Simulation summary

When WMoAl10 in P312 (+2% biaxial strain in the (10-10) plane) is calculated with SevenNet-l3i5 (machine-learned potential), the volume is 16 Å³/atom.
When In6P5As in C222 (-2.4% biaxial strain in the (001) plane) is calculated with GFN1-xTB (tight binding), the volume is 26 Å³/atom.
When Ga2AlN3 in Imm2 is calculated with DFT (PBE), the volume is 11 Å³/atom.
We ran DFT (PBE) on SrMg3 in P6_3/mmc (+0.75% biaxial strain in the (0001) plane) and found that its volume is 30 Å³/atom.
Experiment gives unstrained WN (P-6m2) a volume of 10.23 Å³/atom (diffraction). We ran DFT (LDA) on hexagonal WN in P-6m2 (-1.6% uniaxial strain along [1-100]) and found that its volume is 10 Å³/atom.
We ran DFT (LDA) on CdZnSe2 in R3m and found that its volume is 25 Å³/atom.
When Ge2BiSb3Te8 in Cm is calculated with PET-OMat-S (machine-learned potential), the volume is 31 Å³/atom.
In experiments on unstrained CaSO4 (Cmcm), the volume is 12.73 Å³/atom (diffraction). When CaSO4 in F-43m (+2% uniaxial strain along [111]) is calculated with RPBE, the volume is 27 Å³/atom.
We ran DFT (PBEsol) on Co2Ni2Ag in R-3m and found that its volume is 12 Å³/atom.
We ran MEAM (force field) on MnCo3 in P2/m and found that its volume is 11 Å³/atom.
In the lab, SrAg2Si2 (I4/mmm) shows a volume of 20.11 Å³/atom (diffraction). We ran DFT (PBEsol) on SrAg2Si2 in I4/mmm and found that its volume is 20 Å³/atom.
We ran DFT (PBE) on PtPd2NiSi4 in Pm (at 6 GPa) and found that its volume is 14 Å³/atom.